Computed values

Formula  Symmetry  Method  Modulus of rigidity (G) [GPa]  Young's modulus [GPa]  Poisson's ratio ν  Density [g/cm3]  Bulk modulus (K) [GPa]  Universal anisotropy index A^U  measured
orthorhombic W₂IrPt  Pmm2, orthorhombic  r2SCAN  192  486  0.26  20.8  342  0.11  -
monoclinic SrRhZn₃  C2/m, monoclinic  r2SCAN  21.0  56.9  0.35  6.26  61.0  3.9  -
monoclinic BaAlSbS₄  P2₁/m, monoclinic  r2SCAN+rVV10  10.8  27.7  0.29  3.67  17.5  9.2  -
orthorhombic Sr₃Zn₄  Immm, orthorhombic  r2SCAN  10.2  27.5  0.34  4.33  28.6  1.0  -
hexagonal Nb₄GaC₂As  P-6m2, hexagonal  r2SCAN  116  290  0.25  7.77  196  0.58  -
rhombohedral La₂Rh₃Ir  R-3m, rhombohedral  r2SCAN  51.1  138  0.35  11.5  156  0.53  -
tetragonal Ba₂Ca₂Sb₂S  I4/mmm, tetragonal  r2SCAN+rVV10  25.8  63.4  0.23  4.28  39.0  0.77  -
rhombohedral SrSc₂MgAu₄  R-3m, rhombohedral  r2SCAN  25.7  67.4  0.31  9.39  56.2  1.1  -
BaCa5Mg6  Cmmm  r2SCAN  13.5  34.2  0.26  2.03  23.9  3.1  -
rhombohedral HfZrC₂  R-3m, rhombohedral  r2SCAN  183  436  0.19  9.54  238  0.01  -
triclinic C₁₁H₁₆N₂O₆Zn  P1, triclinic  r2SCAN+rVV10  10.3  27.7  0.34  1.81  20.8  11  -
tetragonal Y₂RuAg  P4/mmm, tetragonal  r2SCAN  36.1  95.0  0.32  7.38  85.6  0.48  -
L12 VPd₃  -  r2SCAN  78.1  205  0.31  10.5  179  1.0  VPd3 (I4/mmm): shear modulus 75.5 GPa (ultrasonic sound velocities at 10 MHz), bulk modulus 180.3 GPa (ultrasonic sound velocities at 10 MHz)
NiAs-type platinum monobismuthide  -  r2SCAN  31.9  87.8  0.38  14.6  118  0.56  -
orthorhombic Ba₄Cu₂Sc₂O₉  Fmmm, orthorhombic  r2SCAN  47.9  124  0.30  5.56  103  0.84  -
Ba3Sr4O7  Immm  r2SCAN  46.1  116  0.26  5.46  82.5  0.03  -